Q: What does RPBE give for Mn₃Ir [P6₃/mmc, No. 194]?
A: The volume is 11.8 Å³/atom.

Q: What does Stillinger-Weber (force field) give for Cd₂ZnS₂Se [I4̄m2, No. 119]?
A: The volume is 23.9 Å³/atom.

Q: What does DFT-PBE give for zinc-blende AlP?
A: The volume is 20.9 Å³/atom.

Q: What does DFT-PBE give for Sr₂HfTiO₆ [I4/m, No. 87]?
A: The volume is 13.1 Å³/atom.

Task: estimate the DFT-PBEsol result for Pt₂SiGe [Pmc2₁, No. 26].
Answer: volume 15.6 Å³/atom

Task: estimate the EAM (force field) result for PdAu₄ [C2/m, No. 12].
Answer: volume 16.5 Å³/atom

Task: estimate the DFT-PBEsol result for HfNi₂Si₂ [I4/mmm, No. 139].
Answer: volume 13.2 Å³/atom

Task: estimate the DFT (LDA) result for HgAg₃ [Pm3̄m, No. 221].
Answer: volume 16.9 Å³/atom

Q: What does PET-OMAD-S (machine-learned potential) give for Ca₃Pb [Pm3̄m, No. 221]?
A: The volume is 31.2 Å³/atom.

Task: estimate the PW91 result for zinc-blende SnC [F-43m].
Answer: volume 16.6 Å³/atom

Q: What does DFT-PBEsol give for BiTiO3 [P4mm]?
A: The volume is 12.5 Å³/atom.

Q: What does DFT-PBEsol give for WC-type WN?
A: The volume is 10.1 Å³/atom.
Measurements on it find a volume of 10.23 Å³/atom (diffraction).

Task: estimate the MACE-MPA-0 (machine-learned potential) result for Sc₃InN₄ [C2/m, No. 12].
Answer: volume 11.8 Å³/atom

Task: estimate the AM05 result for rock-salt ZrN.
Answer: volume 11.8 Å³/atom
Measurements on ZrN (Fm-3m) find a volume of 11.99 Å³/atom (diffraction).

Q: What does DFT-PBEsol give for MgZr₂O₅ [Cmcm, No. 63]?
A: The volume is 13.3 Å³/atom.

Q: What does DFT-PBEsol give for Sc5AlIn2N8 [P2]?
A: The volume is 11.2 Å³/atom.

Q: What does rev-vdW-DF2 give for ReAg2Cl6 [R-3]?
A: The volume is 22.8 Å³/atom.
Experimentally, it has a volume of 23.19 Å³/atom (293 K, diffraction).

Q: What does optB88-vdW give for molysite (FeCl₃) [R3̄, No. 148] (remark: not the ground state)?
A: The volume is 23.1 Å³/atom.
In the lab, it shows a volume of 23.04 Å³/atom (diffraction).

Task: estimate the DFT-PBEsol result for CaZrTe3 [Pnma] (remark: doubtful).
Answer: volume 29.8 Å³/atom

Q: What does DFT-PBEsol give for LaMnSi₂ [Cmcm, No. 63]?
A: The volume is 17.9 Å³/atom.
As measured, it has a volume of 18.86 Å³/atom (293 K, diffraction).

Task: estimate the DFT-PBEsol result for Mg₄ZnCd₃Te₈ [R3m, No. 160].
Answer: volume 32.9 Å³/atom

Q: What does DFT-PBE give for In₄Al₄P₄Sb₃As [Cm, No. 8]?
A: The volume is 27.8 Å³/atom.

Q: What does PET-OMat-S (machine-learned potential) give for Cs₂SnCl₆ [I4/mmm, No. 139]?
A: The volume is 34.6 Å³/atom.
As measured, Cs2SnCl6 (Fm-3m) has a volume of 30.77 Å³/atom (diffraction).

Task: estimate the DFT (LDA) result for GeSb₂Se₂Te₂ [R3m, No. 160].
Answer: volume 26.9 Å³/atom

Task: estimate the DFT-PBEsol result for TiMg [Pm3̄m, No. 221].
Answer: volume 18.4 Å³/atom

Task: estimate the DFT-PBE result for TaN [P63/mmc].
Answer: volume 10.9 Å³/atom
In experiments on it, the volume is 9.89 Å³/atom (diffraction).

Q: What does DFT-PBEsol give for CoNiPt₂ [I4/mmm, No. 139]?
A: The volume is 12.9 Å³/atom.

Q: What does DFT-PBE give for MgYTl [P-62m]?
A: The volume is 25.7 Å³/atom.
In the lab, it shows a volume of 24.92 Å³/atom (diffraction).

Task: estimate the MACE-MPA-0 (machine-learned potential) result for LaTaO₄ [P2/c, No. 13].
Answer: volume 14.1 Å³/atom
Experimentally, LaTaO4 (Cmc21) has a volume of 13.63 Å³/atom (diffraction).

Task: estimate the DFT-PBE result for SrCaTi₂O₆ [I4̄2m, No. 121].
Answer: volume 11.9 Å³/atom

Q: What does DFT-r2SCAN give for In [I4/mmm, No. 139]?
A: The volume is 26.0 Å³/atom.
Measurements on it find a volume of 25.49 Å³/atom (diffraction).

Task: estimate the DFT-r2SCAN result for Zr2Ga [I4/mcm].
Answer: volume 20.4 Å³/atom
Experimentally, it has a volume of 20.39 Å³/atom (diffraction).